Crystal	Space group	System	Functional	Remark	Result	measured
MnPd2Sb	P4/mmm, no. 123	FM state	rSCAN	-	net spin moment 1.11 μB/atom	MnPd2Sb (Fm-3m): saturation moment per atom 1.1 μB (powder)
Ru	Fm-3m	-	RPBE	-	compression modulus 292 GPa	Ru (hexagonal, P63/mmc): bulk modulus 321 GPa
Ba3HfZr2O9	Cmmm, no. 65	under biaxial strain of -0.5% in the (001) plane	PET-OMAD-S (machine-learned potential)	-	volume per atom 14.4 Å³ per atom	-
Ba6GeSnO2	P4/mmm, no. 123	-	SCAN	doubtful: it includes the strain energy of another functional's geometry	enthalpy of formation -1.48 eV per atom	-
Sn2Ge2Se5S3	-	sheet, -1.2% biaxial strain in its plane	PBEsol	doubtful	valence band maximum below the vacuum level 5.87 eV	-
cobalt metal	Fm-3m, no. 225	ε = +1.5% along [111], all other strain components zero	r²SCAN	-	net spin moment 1.90 μB/atom	unstrained Co (fcc, Fm-3m): saturation moment per atom 1.7 μB (bulk phase value)
TiSi2O6	C2, no. 5	under biaxial strain of -1% in the (001) plane	HSE06	-	calculated E_g^dir 6.059 eV	-
Ni3TeO6	R3	-	PBE+U	-	volume per atom 10.7 Å³ per atom	volume 10.37 Å³/atom (292 K, diffraction)